Calculated properties

| crystal | symmetry | case | method | remark | result | observed |
|---|---|---|---|---|---|---|
| Al2Se2S | No. 44 | - | r2SCAN meta-GGA | - | ε∞ (r2SCAN) 4.97 | - |
| LaPt2GaSi | No. 129 | - | r2SCAN meta-GGA | - | V/N 19 A^3/atom | - |
| ZnIn2Se4 | No. 82 | - | r2SCAN meta-GGA | - | net magnetic moment μ 0.0 μ_B/atom | - |
| LiOH·H2O | C2/m | - | HSE06 hybrid DFT | - | theoretical minimum vertical gap between the valence and conduction bands 6.76 eV | - |
| CuB4O7 | No. 63 | - | HSE06 hybrid DFT | - | largest local moment 0.79 μB; saturation magnetic polarisation Js 0.00 T; E(lowest non-FM order) − E(FM) -5 meV per magnetic atom | - |
| YAsTe | No. 62 | - | r2SCAN meta-GGA | - | V/N 25 A^3/atom | - |
| Ta3Al2Si4 | No. 5 | - | r2SCAN meta-GGA | - | bulk modulus K 177 GPa | - |
| La2Pd3P4 | No. 115 | - | r2SCAN meta-GGA | - | density 7.01 g/cm³; signed distance to the hull of all other phases (positive above) 10 meV atom⁻¹; cohesive energy Ec 4.88 eV atom⁻¹; electronic density of states at the Fermi level N(EF) 0.34 per eV per atom | - |
| Ba3Ir2O9 | No. 167 | - | r2SCAN meta-GGA | - | modulus of rigidity (G) 32 GPa; E-modulus 85 GPa | - |
| BaSrNI | No. 166 | - | r2SCAN+rVV10 | - | V/N 29 A^3/atom | - |
| La3SnSi | No. 65 | (131) surface | r2SCAN meta-GGA | - | surface formation energy 0.8 J/m² | - |
| KAgNi2F6 | No. 123 | (001) surface | r2SCAN+U | - | surface formation energy 0.6 J/m² | - |
| MgTi4N5 | No. 71 | - | r2SCAN+DMFT at 600 K, paramagnetic | - | DMFT mass enhancement 1.17; DMFT electronic specific heat coefficient per formula unit 8.0 mJ/(mol K²); DMFT instantaneous local magnetic moment 1.395 μB; long-lived local magnetic moment (DMFT) 0.08 μB; DMFT bandgap Eg in the PM phase 0.0 eV | - |
| CaB2C6 | P6/mmm | - | r2SCAN+rVV10 | - | theoretical bandgap energy 0.0 eV | - |
| Sr2Ta2O7 | Cmcm | (010) surface | r2SCAN meta-GGA | - | surface formation energy 0.6 J/m² | - |
| Cu3ScO6 | No. 65 | - | HSE06 hybrid DFT | - | net magnetic moment μ 0.0 μ_B/atom | - |
| Ni3(AsO4)2 | No. 64 | - | r2SCAN+U | - | modulus of rigidity (G) 76.4 GPa; E-modulus 196 GPa | - |
| La2AgAuCd | No. 65 | - | r2SCAN meta-GGA | - | formation enthalpy -0.6 eV atom⁻¹ | - |
| Sc2S3 | No. 70 | - | r2SCAN meta-GGA | - | density 2.89 g/cm³; signed distance to the hull of all other phases (positive above) -126 meV atom⁻¹; cohesive energy Ec 5.58 eV atom⁻¹ | density = 2.91 g/cm³, cohesive energy = 5.71 eV per atom (heats of formation) |
| Cs2SnO2 | No. 2 | - | DD-r2SCANH with spin-orbit coupling | - | Eg^dir − Eg (DD-r2SCANH) 0.00 eV | - |
| SrSi6N8 | Imm2 | - | r2SCAN meta-GGA | - | formation enthalpy -1.3 eV atom⁻¹ | - |
| Ti3Co5 | No. 65 | - | r2SCAN meta-GGA | - | formation enthalpy -0.3 eV atom⁻¹ | - |
| wurtzite MnO | P63mc | - | PBEsol+DMFT at 600 K | - | magnetic-ion character at the poorer band edge in DMFT, set to 0 if gapless or if a wide band determines the gap 0.00 %; average long-lived magnetic moment of the Mn atoms from DMFT 4.80 μB | - |
| Mg2TaN3 | No. 36 | - | the RPA on the volume (on r2SCAN's orbitals) | - | volume in the random-phase approximation 13.15 A^3/atom | - |
| zinc-blende BP | - | - | r2SCAN+rVV10 | - | V/N 12 A^3/atom | volume = 11.68 Å³/atom (diffraction) |
| Li3Au2In3 | No. 160 | (01-18) surface | r2SCAN+rVV10 | - | surface formation energy 0.8 J/m² | - |
| tau-Zr2Co21B6 | - | (111) surface | r2SCAN meta-GGA | - | surface formation energy 2.4 J/m² | - |
| Gd3CuO6 | R-3 | - | r2SCAN+U+rVV10 | - | bulk modulus K 132 GPa | - |
| MnTi2S6 | No. 164 | - | HSE06 hybrid DFT | - | theoretical bandgap energy 0.7 eV | - |
| Sr4CoSbO8 | No. 65 | - | r2SCAN meta-GGA | - | formation enthalpy -2.5 eV atom⁻¹ | - |
| Mn12Ge5 | No. 155 | - | r2SCAN meta-GGA | the magnetic order is undecided | largest local moment 3.72 μB; saturation magnetic polarisation Js 0.65 T; Fermi-level spin polarization magnitude 19 %; E(lowest non-FM order) − E(FM) -80 meV per magnetic atom | - |
| CuMnGaS3 | Cm | (112) surface | r2SCAN meta-GGA | - | surface formation energy 0.6 J/m² | - |